Simulation summary

ZrSnPtS$_6$ (#156), +1.5% [11$\bar{2}$0]/[1$\bar{1}$00] shear strain / rVV10 (remark: without LO-TO splitting) / highest phonon wavenumber at q = 0 (without LO–TO splitting) 339 1/cm
ordered In$_{0.25}$Al$_{0.75}$P$_{0.5}$As$_{0.5}$ (#115) / r²SCAN / volume per atom 23 Å³ per atom
Mo2CSi (P63/mmc) / HSE12 / electronic density of states near the Fermi level (within about 0.2 eV) 0.410 states/eV per atom
W2N (P63/mmc) / r²SCAN / phonon resistivity ρ$_{ph}$ perpendicular to c at room temperature 23.98 uOhm cm / 300 K lattice-scattering resistivity along c 20.95 uOhm cm / EPC constant λ 0.618 / electron mean free path (EMFP) at room temperature 4.033 nm [measured: W2N (β, Fm-3m): resistivity = 71 μΩ cm (298 K)]
TiNb$_3$C$_2$P$_2$ (#156) / PBEsol / elastic modulus C$_{33}$ 406.6 GPa / elastic modulus C$_{44}$ 210.2 GPa / ν$_{VRH}$ 0.228 / longitudinal acoustic velocity (polycrystalline average) 8.166 km s⁻¹ / transverse sound velocity v$_t$ of the polycrystalline aggregate 4.848 km s⁻¹ / θ$_D$ from elastic constants 679.1 K
Hg$_2$Mn$_3$S$_2$Te$_3$ (#160), at the lattice parameters of Hg$_2$Zn$_3$S$_2$Te$_3$ / PBEsol / net magnetization 1.4 μB per atom
Pd$_3$Sn (#59) / MS-B86bl / calculated band gap 0.0 eV
ordered In$_{0.25}$Ga$_{0.75}$P$_{0.5}$Sb$_{0.5}$ (#115) / r²SCAN (remark: without LO-TO splitting) / highest phonon wavenumber at q = 0 (without LO–TO splitting) 327 1/cm
rhombohedral potassium niobate / PBEsol / lowest zone-center optical phonon frequency (negative if imaginary) 176.7 1/cm / direction-averaged lattice contribution to the thermal conductivity at room temperature 8.539 W m-1 K-1 / basal-plane (⊥ c) lattice thermal conductivity at room temperature 8.779 W m-1 K-1 / κ$_L$,c(300 K) 8.060 W m-1 K-1 / lattice thermal conductivity (κ$_{xx}$ + κ$_{yy}$ + κ$_{zz}$)/3 at room temperature with one isotope per element 8.588 W m-1 K-1 [measured: KNbO3 (orthorhombic, Amm2): thermal conductivity = 4 W/(m K)]
NiPt$_3$Si$_8$ (#221) / MACE-MPA-0 (machine-learned potential) / shear modulus (VRH average) 28.75 GPa / modulus of elasticity (Hill average) 80.93 GPa / elastic modulus C$_{11}$ 193.7 GPa / elastic modulus C$_{12}$ 121.9 GPa / elastic modulus C$_{44}$ 24.76 GPa / ν$_{VRH}$ 0.407
thortveitite-type scandium pyrogermanate (#12) / MACE-MPA-0 (machine-learned potential) / volume per atom 13 Å³ per atom
Ti$_3$Mo (#38) / HSE06 (remark: doubtful: it includes the strain energy of another functional's geometry) / ΔE$_f$ 0.0 eV/atom
Cr$_2$MoFe (#225), at the lattice parameters of V$_2$MoFe / r²SCAN (remark: doubtful) / mean NN distance 2.556 Å / average nearest-neighbor distance at the 8-coordinate Cr site 2.556 Å
Ga$_2$AlN$_2$P (#156), +2% biaxial strain parallel to (11$\bar{2}$0), zero out-of-plane strain / LAK / electronic density of states near the Fermi level (within about 0.2 eV) 0.049 states/eV per atom
Cu$_3$AsSe$_2$S$_2$ (#35) / r²SCAN-L / electronic density of states near the Fermi level (within about 0.4 eV) 0.487 states/eV per atom / formation energy referenced to the P$\bar{4}$3m phases of Cu$_3$AsS$_4$ and Cu$_3$AsSe$_4$ 5.970 meV atom⁻¹
Ta$_6$MoRh (#65) / r²SCAN-L / electronic density of states near the Fermi level (within about 0.2 eV) 0.735 states/eV per atom
ordered AlP$_{0.5}$Sb$_{0.5}$ (#26), under an applied pressure of 2 GPa / r²SCAN (remark: without LO-TO splitting) / highest phonon wavenumber at q = 0 (without LO–TO splitting) 439 1/cm
Cu2Ga2SeS3 (C2) / vdW-DF3-opt2 (remark: doubtful: it includes the strain energy of another functional's geometry) / ΔE$_f$ -0.6 eV/atom
CuPt$_4$Al$_5$ (#83) / r²SCAN / electronic density of states near the Fermi level (within about 0.2 eV) 0.298 states/eV per atom
Sr3Se2Te (P-3m1) / PET-OMAD-S (machine-learned potential) / elastic modulus C$_{44}$ 33.89 GPa / ν$_{VRH}$ 0.239 / longitudinal acoustic velocity (polycrystalline average) 3.950 km s⁻¹ / transverse sound velocity v$_t$ of the polycrystalline aggregate 2.313 km s⁻¹ / θ$_D$ from elastic constants 241.2 K
ordered Hg$_{0.4}$Zn$_{0.6}$S$_{0.2}$Se$_{0.8}$ (#160), biaxially strained by +2.4% in the (11$\bar{2}$0) plane / vdW-DF-C09 / volume per atom 25 Å³ per atom
InSbTe$_2$Se (#11) / rVV10 / highest Gamma-point phonon wavenumber of the calculated cell 197.1 1/cm
Li$_3$H$_3$P$_2$ (#6) / DD-r²SCANH / calculated smallest direct gap 3.512 eV
RuMo$_2$Al (#40) / PBEsol / calculated band gap 0.0 eV
Be$_2$F$_3$I (#8) / LDA / calculated band gap 4.7 eV
C40 chromium disilicide, [0001] axis strained uniaxially by -1.2% / PET-OMAD-S+D3(BJ) (machine-learned potential) / volume per atom 11 Å³ per atom [measured: unstrained CrSi2 (P6422): volume = 12.02 Å³/atom (diffraction)]
Sr$_3$InO (#221) / r²SCAN / calculated band gap 0.0 eV
ordered AlP$_{0.75}$As$_{0.25}$ (#115), +2% biaxial strain parallel to (001), zero out-of-plane strain / r²SCAN (remark: without LO-TO splitting) / highest phonon wavenumber at q = 0 (without LO–TO splitting) 448 1/cm
ordered ThSi$_{0.5}$Ge$_{0.5}$Se (#71) / HSE06 (remark: doubtful: the cell and its end members may not have kept one structure) / formation energy referenced to the I4/mmm phases of ThSiSe and ThGeSe 2.366 meV atom⁻¹
ZnCP$_2$ (#12) / r²SCAN+rVV10 / average nearest-neighbor distance at the 2-coordinate Zn site 2.510 Å
AgAlSiS4 (I-4) / PBEsol / ΔE$_f$ -0.7 eV/atom
ordered PbCdS$_{1.5}$Te$_{0.5}$ (#6) / r²SCAN / lowest zone-center optical phonon frequency (negative if imaginary) 23.08 1/cm / direction-averaged optical dielectric constant 7.814 / orientationally averaged refractive index in the long-wavelength limit 2.795